{"compound": "Sn3Ge2SiN8", "space_group": "R3m", "method": "PBEsol", "bulk modulus [GPa]": 211}
{"compound": "monoclinic As4O2S2TeSe", "space_group": "Cm, no. 8", "method": "DD-r²SCANH", "calculated band gap [eV]": 1.43}
{"compound": "tetragonal ZnSc2GeN4", "space_group": "I-4, no. 82", "method": "PET-MAD-S 1.6 (machine-learned potential)", "lowest optical phonon at the zone centre (negative if imaginary) [cm⁻¹]": 183.9}
{"compound": "trigonal Ga5AlN2P4", "space_group": "P3m1, no. 156", "system": "-0.8% equibiaxial strain in (11-20)", "method": "HSEsol", "calculated smallest direct gap [eV]": 0.204}
{"compound": "KNaS", "space_group": "P4/nmm", "method": "HSE06", "lowest optical phonon at the zone centre (negative if imaginary) [cm⁻¹]": 85.46}
{"compound": "CaPtBN", "space_group": "P4/nmm", "method": "r2SCAN", "density of states within about 0.2 eV of the Fermi level [states/eV per atom]": 0.130, "shear modulus (Hill average) [GPa]": 73.43, "Young's modulus (Hill average) [GPa]": 189.5, "elastic constant C11 [GPa]": 216.9, "elastic constant C12 [GPa]": 124.2, "elastic constant C13 [GPa]": 101.1}
{"compound": "Cd7Se3Te4", "space_group": "R3m", "system": "on the lattice of Hg7Se3Te4", "method": "r2SCAN", "mean distance to the nearest neighbour [Å]": 2.741, "mean distance from the Cd site to its 4 nearest neighbours [Å]": 2.778}
{"compound": "rhombohedral Ca2PdPt3", "space_group": "R-3m, no. 166", "method": "r2SCAN", "density of states within about 0.4 eV of the Fermi level [states/eV per atom]": 0.540, "shear modulus (Hill average) [GPa]": 56.97, "Young's modulus (Hill average) [GPa]": 150.1, "highest zone-centre vibration of the computed cell [cm⁻¹]": 237.6, "Poisson's ratio (Hill average)": 0.317, "longitudinal speed of sound in a polycrystal [km/s]": 4.312}
{"compound": "Zr2Se", "space_group": "P63/mmc", "system": "+0.5% biaxial strain in the (11-20) plane", "method": "LDA", "volume [Å³ per atom]": 20.9, "experiment": "unstrained Zr2Se (Pnnm): volume 19.91 Å³/atom (diffraction)"}
{"compound": "trigonal ordered HfS1.25Te0.75", "space_group": "P3m1, no. 156", "method": "LDA", "volume [Å³ per atom]": 23.6}
{"compound": "Sb2Se3S", "space_group": "Cm", "method": "r²SCAN+D3(BJ)", "density [g/cm³]": 5.174, "mean distance to the nearest neighbour [Å]": 2.465, "lattice constant a [Å]": 11.08, "lattice constant b [Å]": 3.997, "lattice constant c [Å]": 7.887, "β of the conventional cell [°]": 109.7}
{"compound": "Cs2MnF2Cl4", "space_group": "I4/mmm", "method": "r²SCAN+rVV10", "magnetic moment [μB per atom]": 0.33}
{"compound": "tetragonal Zr2MoCu", "space_group": "P4/mmm, no. 123", "system": "using the Zr2MoAu cell parameters", "method": "r2SCAN", "lowest optical phonon at the zone centre (negative if imaginary) [cm⁻¹]": 87.75}
{"compound": "hexagonal SrAlGa4", "space_group": "P6/mmm, no. 191", "method": "HSE06", "remark": "without LO-TO splitting", "highest zone-center phonon [cm⁻¹]": 195}
{"compound": "LiVTe2", "space_group": "P63/mmc", "system": "+2% biaxial strain in the (0001) plane", "method": "r2SCAN", "energy relative to the unstrained cell [meV/atom]": 6.271, "mean in-plane stress, positive in tension [GPa]": 2.265}
{"compound": "cubic Ag3Cd", "space_group": "Pm-3m, no. 221", "method": "r2SCAN", "density of states within about 0.2 eV of the Fermi level [states/eV per atom]": 0.261, "mean Fermi velocity [10⁵ m/s]": 13.38}
{"compound": "tetragonal Zr2Pt2GaSb", "space_group": "I-42d, no. 122", "system": "+2.4% uniaxial deformation along [110]", "method": "GLLB-SC", "calculated smallest direct gap [eV]": 1.200}
{"compound": "Cd2Y", "space_group": "Fd-3m", "method": "MS2", "volume [Å³ per atom]": 23.5, "experiment": "Cd2Y (P-3m1): volume 24.09 Å³/atom (diffraction)"}
{"compound": "tetragonal VWTaO6", "space_group": "P4_2nm, no. 102", "method": "r2SCAN", "remark": "not the ground state", "formation energy [eV per atom]": -2.58}
{"compound": "tetragonal NaCd2AlS4", "space_group": "I-42m, no. 121", "method": "PET-OMat-S+D3(BJ) (machine-learned potential)", "remark": "without LO-TO splitting", "highest zone-center phonon [cm⁻¹]": 447}
{"compound": "RbNa2H3", "space_group": "Immm", "method": "mBEEF", "hole mass (harmonic mean over directions) [m_e]": 1.803}
{"compound": "trigonal Al3BN2P2", "space_group": "P3m1, no. 156", "method": "PBEsol", "lowest optical phonon at the zone centre (negative if imaginary) [cm⁻¹]": 86.54}
{"compound": "monoclinic Sn2Ge2SSe3", "space_group": "Pm, no. 6", "system": "+3% biaxial strain in (001), no Poisson relaxation", "method": "HSE06", "calculated band gap [eV]": 1.49}
{"compound": "rhombohedral ordered Cd0.25Hg0.75Te", "space_group": "R3m, no. 160", "system": "0.5 GPa", "method": "PET-MAD-S 1.6 (machine-learned potential)", "remark": "without LO-TO splitting", "highest zone-center phonon [cm⁻¹]": 149}